A sheet of Cd$_{2}$SSe was studied in GGA-PBE (remark: doubtful), where its E$_{vac}$ − E$_{VBM}$ equals 4.86 eV.
Ge$_{5}$S$_{2}$Se$_{3}$ (Immm) (at 0.5 GPa) was studied in GGA-PBEsol, where its average volume per atom equals 20.3 Å³ per atom.
Within PBE+D3(BJ), W$_{3}$MoS$_{8}$ (P$\bar{6}$m2) (-1.2% uniaxial strain along [0001]) is found to have an average volume per atom of 17.2 Å³ per atom.
Within GGA-PBEsol, SnGe (P6$_{3}$mc) (+2.4% uniaxial strain along [0001], other dimensions held) is found to have a mean nearest-neighbour (NN) spacing of 2.659 Å, a shortest Sn–neighbor distance in the first coordination shell of 2.659 Å and a longest Sn–X distance (X = first-shell neighbor) of 2.697 Å.
Within WC, RbLaSn$_{2}$S$_{6}$ (P4/mmm) is found to have a formation energy per atom of -0.98 eV/atom.
Sc$_{5}$AlN$_{6}$ (C2/m) was studied in GGA-PBE, where its formation energy per atom equals -1.74 eV/atom.
bcc Fe (Im-3m) was studied in DFT-LDA, where its elastic stiffness coefficient c$_{12}$ equals 199.5 GPa, its elastic stiffness coefficient c$_{44}$ equals 152.1 GPa, its maximum atom-resolved spin moment equals 2.029 μ_B, its ν (Hill average) equals 0.297, its polycrystalline longitudinal sound velocity equals 6.844 km/s and its transverse sound velocity v$_{t}$ of the polycrystalline aggregate equals 3.677 km/s. In experiments on it, the C12 is 140 GPa (α, 298 K), the C44 is 117.8 GPa (single crystal, 300 K), the ordered moment is 2.2 μB (bcc, for Fe, 0 K, neutron diffraction), the Poisson's ratio is 0.3 (298 K), the longitudinal speed of sound is 5.97 km/s (polycrystal, Armco iron, commercial purity) and the transverse speed of sound is 3240 m/s (293 K).
Cd$_{5}$S$_{4}$Se (Immm) was studied in DFT-LDA, where its average volume per atom equals 20.0 Å³ per atom.
3R-gallium selenide (+2% biaxial strain in the (0001) plane) was studied in PET-MAD-S 1.6+D3(BJ) (machine-learned potential), where its lowest zone-center optical phonon frequency (negative if imaginary) equals 56.92 cm⁻¹.
Within GGA-PBEsol, tetragonal Ru2CeSi2 (#139) (biaxially strained by -0.5% in the (001) plane) (remark: doubtful) is found to have an average DOS within approximately ±0.2 eV of the Fermi level of 1.131 states/eV per atom.
GdCo6Ni3As5 (P63/mmc) was studied in PBE+U, where its maximum atom-resolved spin moment equals 6.940 μ_B.
Within r²SCAN, Ti$_{5}$NbN$_{6}$ (P$\bar{3}$m1) (+2.25% uniaxial strain along [1-100], other dimensions held) is found to have an average DOS within approximately ±0.4 eV of the Fermi level of 0.444 states/eV per atom, a strain energy of 7.470 meV atom⁻¹ and a stress along the uniaxial loading direction (positive for tension) of 11.03 GPa.
Within TPSS, Pt3In3BC (Amm2) (remark: doubtful) is found to have an average DOS within approximately ±0.2 eV of the Fermi level of 0.337 states/eV per atom.
Within HSE06@PBE, Li$_{2}$TaNbO$_{6}$ (R3) (+2% biaxial strain in the (0001) plane) is found to have a calculated E$_{g}$ (direct) of 5.433 eV.
Within PBE+D3(BJ), beta-quartz germanium dioxide is found to have an average volume per atom of 16.6 Å³ per atom. In experiments on GeO2 (P42/mnm), the volume is 9.22 Å³/atom (diffraction).
SnGeSi$_{6}$ (P$\bar{4}$2m) (at 1.5 GPa) was studied in SevenNet-0 (machine-learned potential), where its lowest zone-center optical phonon frequency (negative if imaginary) equals 106.8 cm⁻¹.
Within rev-vdW-DF2, Sn3Ge5Se7Te (Pm) (+5.4% shear strain between [100] and [010]) (remark: doubtful) is found to have an average electron effective mass of 0.18 mₑ.
W$_{2}$Se$_{3}$Te (P3m1) (+0.5% biaxial strain in the (0001) plane) was studied in rev-vdW-DF2 (remark: doubtful), where its average electron effective mass equals 0.49 mₑ.
Within GGA-PBEsol, Y$_{2}$GeSiO$_{7}$ (C2/m) is found to have an a of 10.68 Å, a b-axis length of 9.044 Å, a c-axis lattice parameter of 6.914 Å, a calculated density of 4.376 g/cm3, a mean nearest-neighbour (NN) spacing of 1.788 Å and a lattice parameter β (conventional cell) of 117.4 °.
Within GGA-PBEsol, TaS$_{4}$ (P4/mcc) is found to have a calculated band gap E$_{g}$ of 0.00 eV.
InNbO4 (Cmmm) (on the lattice of BiNbO4) was studied in GGA-PBE, where its directional harmonic mean hole mass ⟨1/m$_{h}$*⟩⁻¹ equals 2.384 mₑ.
Within r²SCAN, Ba$_{2}$SrHf$_{3}$O$_{9}$ (P4/mmm) is found to have a θ$_{D}$ from the mean sound velocity of 497.2 K.
Within GGA-PBEsol, Na$_{3}$Li$_{3}$Cl$_{4}$I$_{2}$ (P2/m) (-3% biaxial strain in the (100) plane) is found to have an average volume per atom of 21.5 Å³ per atom.
Within SevenNet-l3i5 (machine-learned potential), Cd$_{6}$SiGeO$_{2}$ (Imm2) is found to have an average volume per atom of 19.1 Å³ per atom.